Calculated properties

* double perovskite Cs2I6NaY: r2SCAN volume 46 Å³ per atom
* Br3ClCs2Hg [#71], under biaxial strain of +0.5% in the (100) plane: PET-OMAD-S (machine-learned potential) volume 37 Å³ per atom
* CaOSZn [#156]: r2SCAN+D3(BJ)-ATM volume 17 Å³ per atom
* Nowotny–Juza AsLiZn: PET-OMAD-S (machine-learned potential) volume 17 Å³ per atom
* Pb2SnSe3 [Imm2]: LDA volume 27 Å³ per atom
* Co2Sn2Ge [P-3m1]: HSE06 volume 16 Å³ per atom
* GeNi2PdPtSi [#99]: HSE06 volume 13 Å³ per atom
* barium antimonide (Ba2Sb) [#225]: HSEsol volume 45 Å³ per atom
* silver gold telluride (Ag3AuTe2) [#155]: PET-OMAD-S+D3(BJ) (machine-learned potential) volume 27 Å³ per atom; vs experiment: Ag3AuTe2 (I4132): volume 23.30 Å³/atom (diffraction)
* strontium nickel copper antimonide (Sr2NiCuSb2) [#187], under biaxial strain of -1.2% in the (0001) plane: HSE06 volume 25 Å³ per atom
* Mg2Se4Si [#121]: PBEsol volume 26 Å³ per atom
* lithium scandium nickel silicide (LiScNiSi) [#216], under biaxial strain of -1.2% in the (001) plane: rev-vdW-DF2 volume 13 Å³ per atom
* scandium rhodium aluminum silicide (Sc3RhAl3Si2) [#189]: PBEsol volume 17 Å³ per atom
* CaB2HfO6 [R-3c]: WC volume 11 Å³ per atom
* rubidium tantalum fluoride (RbTaF3) [#221], under biaxial strain of -2.25% in the (001) plane: PET-OMAD-S (machine-learned potential) volume 15 Å³ per atom
* GaO2SY [#99]: PBEsol volume 15 Å³ per atom